1. Cd6Te5Se (#8), ε_biax = +2.25% in the (010) plane: hybrid DFT (HSE06) calculated band-gap energy 1.1 eV
2. SnSi4O9 (#5): DFT (r2SCAN) E_f -2.7 eV atom⁻¹
3. NbTi3Sb2P2 (#156): DFT (PBEsol) (remark: without LO-TO splitting) highest-frequency Γ mode without LO–TO splitting 431 cm^-1
4. ordered CdPbS1.5Se0.5 (#25): TASK electron band mass 0.40 mₑ
5. α-zinc pyrovanadate: DFT (PBEsol) cell volume per atom 13 Å^3/atom; vs lab value: Zn2V2O7 (C2/m): volume = 12.71 Å³/atom (diffraction)
6. Pb4SnS3Se2 (#44): hybrid DFT (HSE06) (remark: doubtful) harmonic mean of the directional hole effective masses 0.121 mₑ
7. thallium calcium fluoride (Tl2CaF4) (#139): DFT (r2SCAN) (remark: without LO-TO splitting) highest-frequency Γ mode without LO–TO splitting 438 cm^-1
8. Rb2NaScCl6 (Fm-3m), on the lattice of Rb2NaAlCl6: DFT (PBEsol) E_onset (α = 10 μm⁻¹) 4.305 eV, reflectance at 589 nm 9.510 %, refractive index n (λ = 589 nm) 1.892, optical extinction coefficient at a wavelength of 589 nm 0.000, refractive index n (λ = 193 nm) 1.916, optical extinction coefficient at a wavelength of 193 nm 0.635
9. cesium tin fluoride (CsSn2F5) (#139): PET-MAD-S 1.6 (machine-learned potential) (remark: without LO-TO splitting) highest-frequency Γ mode without LO–TO splitting 247 cm^-1
10. CdSnPAs (I212121), +1% biaxial strain in the (100) plane: PET-OMAD-S (machine-learned potential) min. optical phonon freq. at Γ (imag. as negative) 50.98 cm^-1
11. ordered Sr0.5Ca0.5SnTe2 (#10): DFT (r2SCAN) electron band mass 0.22 mₑ
12. L12 ScIr3: DFT (r2SCAN) DOS within ~0.2 eV of EF 0.991 states/eV per atom, ⟨vF⟩ 4.072 10⁵ m/s, G_VRH 121.0 GPa, polycrystalline Young's modulus (Hill) 315.0 GPa, single-crystal elastic constant C11 355.6 GPa, single-crystal elastic constant C12 219.9 GPa
13. ordered Si0.5Ge2.5P4 (#9): PET-MAD-S 1.6 (machine-learned potential) bulk modulus K 51 GPa
14. TiCu2Ga intermetallic (#194): MS0 E_f -0.3 eV atom⁻¹
15. ordered Ga0.5Al0.5As0.75Sb0.25 (#35): GFN1-xTB (tight binding) min. optical phonon freq. at Γ (imag. as negative) 36.29 cm^-1
16. strontium lanthanum platinum germanide (SrLaPt2Ge6) (#38): DFT (r2SCAN) E_f -0.7 eV atom⁻¹
17. elemental silicon (Si) (#206), ε_biax = +0.5% in the (110) plane: PET-OMat-S (machine-learned potential) strain energy per atom 0.492 meV per atom, mean in-plane stress σ∥ (positive = tensile) 0.868 GPa
18. HfIr2In (Fm-3m): TM cell volume per atom 17 Å^3/atom
19. Hf2TaSe4Te2 (#12): HSE06+D3(BJ) cell volume per atom 24 Å^3/atom
20. MAX-phase niobium germanium carbide: DFT (PBEsol) (remark: without LO-TO splitting) highest-frequency Γ mode without LO–TO splitting 634 cm^-1
21. lanthanum scandium indium nitride (LaSc2InN) (#123): DFT (PBEsol) DOS within ~0.2 eV of EF 0.535 states/eV per atom, G_VRH 57.77 GPa, polycrystalline Young's modulus (Hill) 143.5 GPa, single-crystal elastic constant C11 164.0 GPa, single-crystal elastic constant C12 80.59 GPa, single-crystal elastic constant C13 36.62 GPa
22. Y2AsO2 (#139): TM cell volume per atom 18 Å^3/atom
23. Mg2CdTeO6 (#146): SevenNet-l3i5+D3(BJ) (machine-learned potential) (remark: without LO-TO splitting) highest-frequency Γ mode without LO–TO splitting 684 cm^-1
24. AgCd2Ga intermetallic (#160), with the lattice vectors of AgZn2Ga: DFT (PBEsol) (remark: without LO-TO splitting) highest-frequency Γ mode without LO–TO splitting 260 cm^-1
25. ordered CeCoSi2.5Ge0.5 (#38): DFT (r2SCAN) E_f -0.6 eV atom⁻¹
26. tantalum tungsten titanium carbide (Ta2WTiC4) (#65): hybrid DFT (HSE06) calculated band-gap energy 0.0 eV
27. Nb5Ni intermetallic (#65): PET-MAD-S 1.6 (machine-learned potential) (remark: without LO-TO splitting) highest-frequency Γ mode without LO–TO splitting 230 cm^-1
28. ordered Cu3Se0.5S1.5 (#146): vdW-DF3-opt2 E_f -0.2 eV atom⁻¹
29. yttrium ruthenium silicide (YRuSi) (#187): DFT (PBEsol) min. optical phonon freq. at Γ (imag. as negative) 114.0 cm^-1
30. Sr2ZnO3 (Immm): DFT (PBEsol) (remark: without LO-TO splitting) highest-frequency Γ mode without LO–TO splitting 527 cm^-1
31. GaB4N4Sb (#44): optPBE-vdW DOS within ~0.2 eV of EF 0.131 states/eV per atom
32. SiGeC2 (P-4m2): SCAN+rVV10 cell volume per atom 11 Å^3/atom